DFT results

According to DFT-PBE, Ge8S3Se2Te3 (space group C2/m) (at 3 GPa) (remark: doubtful: the gap is so narrow that the bands may be crossed or inverted) has a theoretical band gap of 0.03 eV. According to WC, AgYTe2 (space group No. 113) (remark: doubtful: the k-points may have missed a band edge, or a crossing of bands) has a theoretical band gap of 0.84 eV. Experiment gives TiBaO3 (tetragonal, P4mm) a band gap of 3.26 eV (298 K). According to WC, rhombohedral TiBaO3 (space group No. 160) has a theoretical band gap of 2.29 eV. Experimentally, YTaO4 (P2/c) has an optical gap of 5.1 eV (at an unstated temperature, from absorption and luminescence, on a powder). At the GW (G₀W₀@PBE) level, M'-YTaO4 (space group P2/c) (started as P2/c) shows a theoretical band gap of 5.72 eV. According to GW (G₀W₀@PBE), Al2GaInN4 (space group No. 6) has a theoretical band gap of 2.78 eV. According to PBE0@PBE, an atomically thin sheet of HfNBr (+2% biaxial strain in its plane) has a theoretical band gap of 3.78 eV. At the TASK level, InLiPCl (space group No. 160) (at 8 GPa) shows a theoretical band gap of 1.19 eV. According to GFN1-xTB (tight binding), ordered MoS1.25Se0.75 (space group No. 6) (-1.6% biaxial strain in the (001) plane) (remark: doubtful: it relaxed to a cell whose proportions differ from the given one's by over 8%) has a theoretical band gap of 1.17 eV. According to GW (G₀W₀@PBEsol), TiPtSi (space group F-43m) has a theoretical band gap of 1.27 eV. At the DFT-HSE06 level, NbHfCaRbO6 (space group No. 216) shows a theoretical band gap of 3.87 eV. According to PBE+D3(BJ), SnPbAs2 (space group No. 160) (+0.8% biaxial strain in the (0001) plane) has a theoretical band gap of 0.00 eV. According to GFN1-xTB (tight binding), an atomically thin sheet of Pt3SnS2Se6 (+1.6% uniaxial strain along a shortest lattice vector) has a theoretical band gap of 1.18 eV. At the GW (G₀W₀@PBE) level, ZrGeO4 (space group No. 115) shows a theoretical band gap of 2.28 eV. According to DFT (LDA), Y2InN3 (space group P-3m1) has a theoretical band gap of 1.20 eV. According to HSE06@PBE, PtH4 (space group No. 109) (-2% biaxial strain in the (001) plane) has a theoretical band gap of 2.87 eV. At the DFT-PBEsol level, PdLi (space group No. 187) shows a theoretical band gap of 0.00 eV. According to DFT-PBE, cubic PtK2Br6 (space group No. 225) (+3.6% shear strain between [110] and [001]) has a theoretical band gap of 1.14 eV. At the WC level, Mo3WHf2N6 (space group No. 156) (at 4.5 GPa) shows a theoretical band gap of 0.00 eV. At the HSE06@PBE level, Al2BiLuO6 (space group No. 146) (-2.4% biaxial strain in the (0001) plane) shows a theoretical band gap of 4.39 eV. At the DFT-PBE level, AlCd2AgO4 (space group No. 10) shows a theoretical band gap of 0.00 eV. According to DFT-PBEsol, RuMoN2 (space group R-3m) (at 8 GPa) has a theoretical band gap of 0.00 eV. At the DFT-PBEsol level, Nb3Ru2C2N3 (space group No. 38) shows a theoretical band gap of 0.00 eV. According to MS2, ordered W0.25Mo0.75Te2 (space group No. 187) has a theoretical band gap of 0.76 eV. At the PBE0 level, PbFe2TiO6 (space group R3) (+1% biaxial strain in the (0001) plane) shows a theoretical band gap of 3.21 eV.